Calculated properties

When CdAlAsSe [R3m, #160] is calculated with PBEsol0, the calculated direct gap E<sub>g</sub>,dir is 2.534 eV.
We ran LDA on ordered LiBr<sub>0.2</sub>I<sub>0.8</sub> [I4/mmm, #139] and found that its calculated direct gap E<sub>g</sub>,dir is 4.043 eV.
We ran LDA (VWN) on RbCa2Cl5 [Immm] and found that its calculated direct gap E<sub>g</sub>,dir is 4.461 eV.
We ran HLE17 on Sr<sub>2</sub>AlGeP [P2<sub>1</sub>/m, #11] and found that its calculated direct gap E<sub>g</sub>,dir is 0.336 eV.
We ran SCAN on LiTiPdGa [F-43m, #216] and found that its calculated direct gap E<sub>g</sub>,dir is 1.444 eV.
We ran PBEsol on RbCaCl3 [Pm-3m] and found that its calculated direct gap E<sub>g</sub>,dir is 5.210 eV.
We ran r²SCANh on ordered Hg<sub>0.5</sub>Zn<sub>0.5</sub>S<sub>0.5</sub>Se<sub>0.5</sub> [R3m, #160] ((0001)-plane biaxial strain: -1.5%) and found that its calculated direct gap E<sub>g</sub>,dir is 0.605 eV, its strain energy is 3.515 meV per atom and its avg. in-plane stress (+ = tension) is -1.570 GPa.
When ScAuO<sub>2</sub> [R-3m, #166] ((0001)-plane biaxial strain: +2%) is calculated with SCAN+rVV10, the calculated direct gap E<sub>g</sub>,dir is 2.072 eV.
We ran MS-PBEl on Si<sub>2</sub>Se [Cmcm, #63] (under 2 GPa pressure) (remark: doubtful: the gap is so narrow that the bands may be crossed or inverted) and found that its calculated direct gap E<sub>g</sub>,dir is 0.128 eV.
When defect stannite ZnIn<sub>2</sub>Se<sub>4</sub> [I-42m, #121] is calculated with r2SCAN, the calculated direct gap E<sub>g</sub>,dir is 1.346 eV. When ZnIn2Se4 (I-42m) is measured, the band gap is 2.0 eV (film, 295 K, optical absorption).
We ran r²SCAN+rVV10 on Cs2CaZn2Se3S [Cm] (on the lattice of Cs2SrZn2Se3S) and found that its calculated direct gap E<sub>g</sub>,dir is 2.403 eV.
When CdZn5S4Te2 [Cm] is calculated with DD-r²SCANH+SOC, the calculated direct gap E<sub>g</sub>,dir is 1.944 eV.
We ran HSE06 on ordered Sc<sub>0.2</sub>Al<sub>0.8</sub>N [I-4m2, #119] and found that its calculated direct gap E<sub>g</sub>,dir is 3.828 eV. In the lab, Sc0.2Al0.8N (wurtzite, P63mc) shows a band gap of 5.4 eV (film, optical absorption).
We ran LDA on TaCoSn [F-43m, #216] (at the lattice parameters of VCoSn) and found that its calculated direct gap E<sub>g</sub>,dir is 1.509 eV.
We ran DD-RSH-CAM on Cs<sub>2</sub>TlInF<sub>6</sub> [Fm-3m, #225] and found that its calculated direct gap E<sub>g</sub>,dir is 7.837 eV.
When In<sub>2</sub>Al<sub>5</sub>As<sub>5</sub>Sb<sub>2</sub> [R3m, #160] is calculated with HSE06, the calculated direct gap E<sub>g</sub>,dir is 1.187 eV.